Simulation summary

Ca2Ag2Al in Immm by PET-OMAD-S (machine-learned potential) → volume 23.2 Å³ per atom
ScSbSe in I4/mmm by GGA-PBEsol → bulk modulus 77 GPa
PdPtSn2S8 in P-1, biaxially strained by +3.6% in the (100) plane by r²SCAN+D3(BJ) (remark: without LO-TO splitting) → highest zone-center phonon 331 cm⁻¹
Mg6NbV2Pb3 in C2/m, in the Mg6Ti2NbPb3 lattice by r²SCAN → magnetic moment 0.32 μB per atom
base-centered orthorhombic (BCO) NiTi, biaxially strained by -1% in the (001) plane by HSE → volume 13.3 Å³ per atom; vs experiment: unstrained NiTi (P21/m): volume = 13.69 Å³/atom (diffraction)
GaAl2N3 in I4/mmm, biaxially strained by -1.6% in the (001) plane by r²SCAN → lattice constant a 2.854 Å, lattice constant c 12.50 Å, density 5.405 g/cm³, mean distance to the nearest neighbour 2.018 Å, shortest distance from Ga to its first shell of neighbours 2.018 Å, longest distance from Ga to its first shell of neighbours 2.120 Å
PdPt3Se4 in C2/m by GGA-PBEsol (remark: without LO-TO splitting) → highest zone-center phonon 221 cm⁻¹
WMoIrCo in Pmmm by GGA-PBEsol → volume 13.7 Å³ per atom